{"compound": "TiMn5Sn2", "space_group": "Amm2, orthorhombic", "system": "+3% biaxial strain in the (100) plane, other dimensions held", "method": "DFT (PBE)", "remark": "doubtful", "magnetic moment [Bohr magnetons per atom]": 1.26}
{"compound": "CoPt2Ni2", "space_group": "Imm2", "method": "DFT (PBEsol)", "magnetic moment [Bohr magnetons per atom]": 0.77}
{"compound": "WNbIr2Co4", "space_group": "Amm2, orthorhombic", "method": "DFT-LDA", "remark": "doubtful", "magnetic moment [Bohr magnetons per atom]": 0.00}
{"compound": "FeZnO2", "space_group": "P4mm, tetragonal", "method": "r2SCAN+rVV10", "remark": "doubtful: it relaxed to a cell whose proportions differ from the given one's by over 8%", "magnetic moment [Bohr magnetons per atom]": 0.99}
{"compound": "Ruddlesden–Popper Sr3V2O7", "method": "LAK", "magnetic moment [Bohr magnetons per atom]": 0.17}
{"compound": "CoMo", "space_group": "Pm-3m, cubic", "method": "PW91", "magnetic moment [Bohr magnetons per atom]": 1.00}
{"compound": "HfNbV2O8", "space_group": "C2/m, monoclinic", "system": "-1.2% biaxial strain in the (100) plane", "method": "RPBE", "magnetic moment [Bohr magnetons per atom]": 0.25}
{"compound": "Ti4NiCu3Al4", "space_group": "Pm", "system": "-1.5% biaxial strain in the (001) plane", "method": "DFT (PBE)", "magnetic moment [Bohr magnetons per atom]": 0.34}
{"compound": "K2Ti2MnO7", "space_group": "P21212, orthorhombic", "method": "r2SCAN meta-GGA", "magnetic moment [Bohr magnetons per atom]": 0.25}
{"compound": "Hf2TiWO8", "space_group": "Pmmm, orthorhombic", "method": "r2SCAN+rVV10", "magnetic moment [Bohr magnetons per atom]": 0.00}
{"compound": "HfMoWTiO8", "space_group": "Pmmm, orthorhombic", "system": "-2% biaxial strain in the (100) plane", "method": "DFT (PBE)", "remark": "doubtful", "magnetic moment [Bohr magnetons per atom]": 0.00}
{"compound": "CoPd", "space_group": "R-3m, rhombohedral", "system": "+0.75% biaxial strain in the (10-10) plane", "method": "DFT (PBEsol)", "magnetic moment [Bohr magnetons per atom]": 1.12, "experiment": "unstrained CoPd (alloy, Fm-3m): saturation moment per atom = 1.165 μB (magnetic induction)"}
{"compound": "Mn6ZnGeC2", "space_group": "P4/mmm, tetragonal", "system": "+4.5% shear strain between [100] and [001]", "method": "DFT (PBEsol)", "magnetic moment [Bohr magnetons per atom]": 0.85}
{"compound": "Zr2VRu3Si3", "space_group": "Amm2, orthorhombic", "system": "-4.5% uniaxial strain along [100], other dimensions held", "method": "DFT (PBEsol)", "remark": "doubtful", "magnetic moment [Bohr magnetons per atom]": 0.03}
{"compound": "FeCo6Pt7", "space_group": "P4/mmm", "system": "at 10 GPa", "method": "r2SCAN meta-GGA", "magnetic moment [Bohr magnetons per atom]": 1.30}
{"compound": "NiPO3", "system": "nanosheet, on the lattice of TiPO3", "method": "WC", "magnetic moment [Bohr magnetons per atom]": 0.40}
{"compound": "CsFeTa2O7", "space_group": "Pmc21, orthorhombic", "method": "PBE+U", "magnetic moment [Bohr magnetons per atom]": 0.00}
{"compound": "BaCo2Ge2O8", "space_group": "P1, triclinic", "method": "PBE+U", "magnetic moment [Bohr magnetons per atom]": 0.61}
{"compound": "LiCr3Zn2O8", "space_group": "R-3m", "method": "r2SCAN meta-GGA", "magnetic moment [Bohr magnetons per atom]": 0.50}
{"compound": "CaFeF4", "space_group": "I4/mcm, tetragonal", "system": "-1.2% biaxial strain in the (001) plane", "method": "DFT (PBEsol)", "magnetic moment [Bohr magnetons per atom]": 0.67}
{"compound": "Cr2HF", "space_group": "P-4m2, tetragonal", "system": "at 1.5 GPa", "method": "DFT (PBE)", "remark": "not the ground state", "magnetic moment [Bohr magnetons per atom]": 1.32}
{"compound": "C14 Laves phase TiFe2", "space_group": "P63/mmc, hexagonal", "system": "-4.5% biaxial strain in the (0001) plane", "method": "AM05", "magnetic moment [Bohr magnetons per atom]": 0.28}
{"compound": "Nb6Co7 mu phase", "system": "+3% biaxial strain in the (0001) plane, other dimensions held", "method": "DFT (PBEsol)", "magnetic moment [Bohr magnetons per atom]": 0.12}
{"compound": "MnFePt6", "space_group": "P4/mmm, tetragonal", "system": "on the lattice of MnFeNi6", "method": "DFT (PBEsol)", "magnetic moment [Bohr magnetons per atom]": 0.89}